Compound	Symmetry	System	Method	Calculated lowest direct bandgap [eV]	observed
AlGaO3	R3c, No. 161	+1.2% biaxial strain parallel to (0001)	PBE0	6.628	AlGaO3 (alloy, R-3c): band gap 6.45 eV (film, XPS energy-loss onset)
CaF2	P42/mnm, No. 136	-	GGA-PBEsol	6.826	CaF2 (Fm-3m): smallest direct gap 12.1 eV (far-UV reflectance)
BaSrTi2O6	Cm	+5.4% shear strain between [100] and [010]	HSE06 hybrid DFT	4.133	BaSrTi2O6 (alloy, Pm-3m): smallest direct gap 3.96 eV (film, optical transmittance)
α-BeCl2	Ibam	-	GW (G0W0@PBE)	9.429	-
Sn3Si5	C2/c	-	DFT-LDA	0.581	-
Cd2SeTe	P-4m2, No. 115	-	HSE06@PBE	1.075	-
CsYHgSe3	Cmcm	-1% biaxial strain in the (001) plane	HSE06@PBE	2.303	unstrained CsYHgSe3 (Cmcm): band gap 2.54 eV (single crystal, (001) face, single-crystal optical absorption)
BaCd2PAs	P4mm, No. 99	-	HSE06 hybrid DFT	1.122	-
NaLiH2	P4/mmm, No. 123	+2% biaxial strain parallel to (001)	HSEsol	4.808	-
rutile (TiO2)	-	-	GW (G0W0@PBE)	3.039	smallest direct gap 3.2 eV (rutile)
cinnabar-type HgSe	-	-0.5% biaxial strain parallel to (0001)	PBE0@PBE	1.701	unstrained HgSe (F-43m): band gap 0.0 eV (zero-gap material)
MoWSe4	P-6m2, No. 187	-	LDA (VWN)	1.336	MoWSe4 (alloy, P63/mmc): smallest direct gap 1.56 eV (optical absorption at room temperature)
Zn3SeTe2	P3m1, No. 156	-2% biaxial strain parallel to (0001)	HSE06@PBE	1.427	-
CaLa2TiO6	P21/c, No. 14	+1.5% strain applied along the [010] axis	GGA-PBE	3.349	-
Ge7Si	P3m1, No. 156	-	SCAN	0.239	-
RbO4Cl	F-43m, No. 216	-	rev-vdW-DF2	4.679	-
Al3SbAs2	P3m1, No. 156	-	HSE06@PBE	1.359	-
defect chalcopyrite HgGa2Se4	-	-1% biaxial strain parallel to (110)	HSE06@PBE	1.752	unstrained HgGa2Se4 (thiogallate, I-4): smallest direct gap 1.95 eV (300 K, optical)
chalcopyrite ZnGeAs2	-	fixed ZnSiAs2 cell	WC	0.379	unstrained ZnGeAs2 (I-42d): band gap 1.15 eV
InGa2Al2Sb5	Imm2	-1% biaxial strain in the (100) plane	GGA-PBEsol	0.284	-
Na2LiF3	P-3m1, No. 164	+2% biaxial strain parallel to (0001)	HSE06@PBE	8.565	-
Mg3S2Se	P3m1, No. 156	external pressure of 3 GPa	PBE0	4.664	-
Al3PAs2	I-4m2, No. 119	+3.6% [001] uniaxial strain, lateral dimensions fixed	GGA-PBE	1.758	-
Cd4SSe3	Cm, No. 8	+3% strain applied along the [010] axis	HSE06 hybrid DFT	1.674	-
ferroelectric LiNbO3	R3c	-2.4% biaxial strain in the (11-20) plane	GGA-PBE	3.509	unstrained LiNbO3 (R3c): smallest direct gap 4.3 eV (single crystal, 298 K, direct transition)
Zn4S3Te	Cm	-	PBE0@PBE	2.604	-
orthorhombic tridymite (SiO2)	C2221, No. 20	+1.5% strain applied along the [100] axis	GGA-PBEsol	5.575	unstrained SiO2 (P42/mnm): optical gap 8.75 eV (single crystal, 290 K, optical absorption threshold)
Pb2SSe	P4/nmm, No. 129	-	HSE06 hybrid DFT	0.902	PbS0.5Se0.5 (alloy, Fm-3m): band gap 0.33 eV (300 K)
PbCl2	-	2D sheet	HSE06@PBE	4.681	-
pyrochlore Sn2Ta2O7	-	-	PBE0@PBE	3.479	-
ZrTi3O8	P2/m, No. 10	-	GW (G0W0@PBE)	3.462	-
Sn3GeO8	Pmmm	+1.5% shear strain between [001] and [010]	PBE0@PBE	2.845	-